Au3CoNi4 in Cmmm was studied in r²SCAN, where its density of states within about 0.2 eV of the Fermi energy equals 1.099 states/eV per atom, its near-EF spin polarization equals -73.75 % and its maximum local spin moment equals 2.155 μB.
Within GGA-PBEsol, Fe3N2 in R-3c is found to have a volume of 8.4 Å³ per atom.
Within HSE, Al6NiTi in C2 (uniaxially strained by -2.4% along [100]) is found to have a calculated Eg of 0.00 eV.
When C4H10N2O4 (P212121) at ambient pressure is measured, the volume is 8.11 Å³/atom (diffraction). Within HSE06+D3(BJ), C4H10N2O4 in P212121 (P = 8 GPa) is found to have a volume of 6.5 Å³ per atom.
lithium niobate-type magnesium metatitanate was studied in GGA-PBEsol, where its average electron effective mass equals 1.82 m_0.
Within DFT-LDA, ordered Sc0.4Ga0.2Al0.4N in I-4m2 is found to have a calculated minimum direct energy gap of 2.046 eV.
B1 yttrium monosulfide was studied in v2-sregTM, where its density of states within about 0.2 eV of the Fermi energy equals 0.455 states/eV per atom and its mean magnitude of the group velocity on the Fermi surface equals 8.681 10⁵ m/s.
Cl6FeInMg in P312 was studied in MS-B86bl, where its net spin moment equals 0.43 μB/atom.